PuGe2 in P6/mmm
functional: DFT-HSE06
remark: not the ground state; doubtful: the cell isn't fully relaxed; without LO-TO splitting
ω_max(Γ): 186 1/cm

TlSnBi in I4mm, no. 107
functional: MACE-MPA-0 (machine-learned potential)
ΔH_f: 0.01 eV per atom

W2Pb2S5Se3 in P3m1, no. 156, at 1.5 GPa
functional: r²SCAN+rVV10
volume strain ε_V: -3.793 %

AlB2-type MnB2 in P6/mmm
functional: DFT-r2SCAN
lattice parameter a: 3.005 angstrom
c-axis length: 3.020 angstrom
density: 5.381 g/cm3
avg. NN distance r_NN: 1.923 angstrom
d_min(Mn–first shell): 2.300 angstrom
longest Mn bond length in the first coordination shell: 2.300 angstrom
expt.: a = 3.006, c = 3.037 Å (powder X-ray diffraction), density = 5.34 g/cm³ (hexagonal, theoretical density)